r²SCAN run on chalcostibite copper antimony disulfide [Pnma], under uniaxial strain of -1% in the [001] direction finished: theoretical band gap = 0.92 eV [observed: CuSbS2 (Pnma): optical gap = 1.5 eV (surface oxidised to antimony oxide, optical measurements)]
HSE06+D3(BJ) run on orthorhombic gold difluoride (AuF2) [Cmce], under uniaxial strain of +1% in the [001] direction finished: theoretical band gap = 0.00 eV
HSE06 run on stannite-type MgCu2SnS4 finished: theoretical band gap = 1.58 eV [observed: band gap = 1.6 eV]
HSEsol run on Sc3ZnO [Pm-3m] finished: theoretical band gap = 0.00 eV
vdW-DF-C09 run on rhombohedral MgInAlO4 [R3m], uniaxial ε_[0001] = +2%, ε⊥ = 0 finished: theoretical band gap = 2.44 eV
DD-RSH-CAM run on trigonal HfTi2SiC4 [P3m1], biaxially strained by -0.8% in the (0001) plane finished: theoretical band gap = 1.18 eV
HSE06 run on tetragonal Ag2CdSiTe4 [I-42m] finished: theoretical band gap = 1.08 eV
PBE0-1/3 run on β-cristobalite AlPO4 [F-43m] finished: theoretical band gap = 8.76 eV [observed: AlPO4 (phase not stated): optical gap = 8.1 eV]
GGA-PBEsol run on rhombohedral Sc2AgC [R-3m] finished: theoretical band gap = 0.00 eV
HSE06 run on rhombohedral Ba3SeO6 [R-3] finished: theoretical band gap = 4.82 eV
HSE12s run on TiCoAg [I4mm] (remark: doubtful) finished: theoretical band gap = 0.62 eV
mBJ run on AlN [F-43m], +3.6% shear strain between [001] and [110] finished: theoretical band gap = 4.65 eV [observed: unstrained AlN (zincblende, F-43m): band gap = 5.34 eV]
HSE06 run on tetragonal bismuth phosphate (BiPO4) [I41/a] finished: theoretical band gap = 5.05 eV [observed: BiPO4 (P21/c): band gap = 3.92 eV (powder, diffuse reflectance)]
DD-r2SCANH+SOC run on orthorhombic ordered Ge0.5Si0.5O2 [Cmmm] finished: theoretical band gap = 6.88 eV
evGW0@r2SCAN run on rhombohedral magnesium cyanamide (MgCN2) [R-3m] finished: theoretical band gap = 6.73 eV
HISS run on trigonal MgCd4Hg3S8 [P3m1] finished: theoretical band gap = 1.73 eV